First-principles data

Ta2S5 [#139]; WC; lowest ω_opt(Γ) (< 0 if imaginary) -60.50 cm⁻¹
AlGa2PAs2 [#156]; DFT (PBEsol); lowest ω_opt(Γ) (< 0 if imaginary) 55.40 cm⁻¹
AlTaO4 (aluminium tantalate) [#119], lattice parameters set to ScTaO4 values; DFT (PBEsol); lowest ω_opt(Γ) (< 0 if imaginary) 136.1 cm⁻¹
Ge5Si [#164], (0001)-plane biaxial strain: -2%; r2SCAN meta-GGA; lowest ω_opt(Γ) (< 0 if imaginary) 41.84 cm⁻¹
hcp platinum [#194]; EAM (force field); lowest ω_opt(Γ) (< 0 if imaginary) 63.60 cm⁻¹
alpha-germanium monotelluride, P = 6 GPa; DFT (PBEsol) (remark: doubtful: differences from other cells or methods may come from unequal k-meshes, smearings or other settings); lowest ω_opt(Γ) (< 0 if imaginary) 68.91 cm⁻¹
Ca2OCl2 [#65]; SevenNet-0+D3(BJ) (machine-learned potential); lowest ω_opt(Γ) (< 0 if imaginary) -56.16 cm⁻¹
HfO2 (hafnia) [#136], lattice parameters set to TiO2 values; DFT (PBEsol); lowest ω_opt(Γ) (< 0 if imaginary) -220.5 cm⁻¹
HfSiO4 (hafnium orthosilicate) [#141], +1.5% shear, axes [110] and [001]; DFT (PBEsol); lowest ω_opt(Γ) (< 0 if imaginary) 134.7 cm⁻¹; average high-frequency dielectric constant 3.970; orientationally averaged refractive index in the long-wavelength limit 1.992; vs experiment: unstrained HfSiO4 (phase not stated): electronic permittivity = 3.8
HgSb3 [Pm-3m], on the lattice of HgBi3; MACE-MPA-0 (machine-learned potential); lowest ω_opt(Γ) (< 0 if imaginary) -106.0 cm⁻¹
tetragonal tungsten disilicide [#139], (001)-plane biaxial strain: -2.4%; DFT (PBE); lowest ω_opt(Γ) (< 0 if imaginary) 285.1 cm⁻¹
fluorite magnesium fluoride; revPBE; lowest ω_opt(Γ) (< 0 if imaginary) 210.9 cm⁻¹
MgZnO2 [P-4m2], -3% biaxial strain in the (001) plane; DFT-LDA; lowest ω_opt(Γ) (< 0 if imaginary) 168.6 cm⁻¹; average high-frequency dielectric constant 3.691; orientationally averaged refractive index in the long-wavelength limit 1.921; birefringence Δn (ne − no) -0.031
γ-GaSe [R3m]; PET-OMAD-S+D3(BJ) (machine-learned potential); lowest ω_opt(Γ) (< 0 if imaginary) 49.30 cm⁻¹
Cs2SiF6 (cesium fluorosilicate) [#225], lattice parameters set to Rb2SiF6 values; r2SCAN meta-GGA; lowest ω_opt(Γ) (< 0 if imaginary) 92.93 cm⁻¹; average high-frequency dielectric constant 2.147; orientationally averaged refractive index in the long-wavelength limit 1.465; birefringence Δn (ne − no) 0.000; vs experiment: unstrained Cs2SiF6 (Fm-3m): refractive index = 1.38 (at 589.3 nm)
CuCo [#65]; EAM (force field); lowest ω_opt(Γ) (< 0 if imaginary) -68.32 cm⁻¹
Ta2LiAgO6 [#65]; MACE-MPA-0+D3(BJ) (machine-learned potential); lowest ω_opt(Γ) (< 0 if imaginary) -211.6 cm⁻¹
BiSbS3, nanosheet; DFT (PBE); lowest ω_opt(Γ) (< 0 if imaginary) 40.28 cm⁻¹
cubic SrTiO3 [Pm-3m], +0.8% biaxial strain in the (001) plane; DFT (PBE); lowest ω_opt(Γ) (< 0 if imaginary) -173.4 cm⁻¹; average high-frequency dielectric constant 6.361; vs experiment: unstrained SrTiO3 (Pm-3m): electronic permittivity = 6.2 (square of refractive index)
Ga3PSb2 [#44]; MACE-MPA-0 (machine-learned potential); lowest ω_opt(Γ) (< 0 if imaginary) 60.04 cm⁻¹
SbAgF4 [R-3m]; SevenNet-0 (machine-learned potential); lowest ω_opt(Γ) (< 0 if imaginary) -184.1 cm⁻¹
gallium-I, (100)-plane biaxial strain: +0.5%; SevenNet-0 (machine-learned potential) (remark: doubtful: it relaxed to a cell whose proportions differ from the given one's by over 8%); lowest ω_opt(Γ) (< 0 if imaginary) 59.84 cm⁻¹
ordered Si0.5Sn0.5 [#225], (001)-plane biaxial strain: -1.5%; DFT (PBE); lowest ω_opt(Γ) (< 0 if imaginary) 169.4 cm⁻¹
Mg4GeSiO8 [C2/m], on the lattice of Mg4SnSiO8; DFT (PBE); lowest ω_opt(Γ) (< 0 if imaginary) 99.43 cm⁻¹; average high-frequency dielectric constant 3.327; orientationally averaged refractive index in the long-wavelength limit 1.824
Cr2SO9 [#65]; SevenNet-0 (machine-learned potential); lowest ω_opt(Γ) (< 0 if imaginary) -616.0 cm⁻¹
Hf3Zr2O4N [R3m]; SevenNet-l3i5 (machine-learned potential); lowest ω_opt(Γ) (< 0 if imaginary) 42.95 cm⁻¹
ordered In0.25Ga0.5Al0.25As [#115], uniaxial strain ε = -2.4% along [100]; PET-OMAD-S+D3(BJ) (machine-learned potential); lowest ω_opt(Γ) (< 0 if imaginary) 45.73 cm⁻¹
GeSnS2Se2, sheet, -1.2% biaxial strain in its plane; DFT (PBEsol); lowest ω_opt(Γ) (< 0 if imaginary) 76.23 cm⁻¹
GaTi [#129]; r2SCAN meta-GGA; lowest ω_opt(Γ) (< 0 if imaginary) 37.75 cm⁻¹
TaTiSiGe [#47]; MACE-MPA-0 (machine-learned potential); lowest ω_opt(Γ) (< 0 if imaginary) -36.23 cm⁻¹
Ti6ZrN7 [#12]; GFN1-xTB (tight binding); lowest ω_opt(Γ) (< 0 if imaginary) 126.2 cm⁻¹
TaSi4C5 [#156]; PET-OMat-S (machine-learned potential); lowest ω_opt(Γ) (< 0 if imaginary) 78.63 cm⁻¹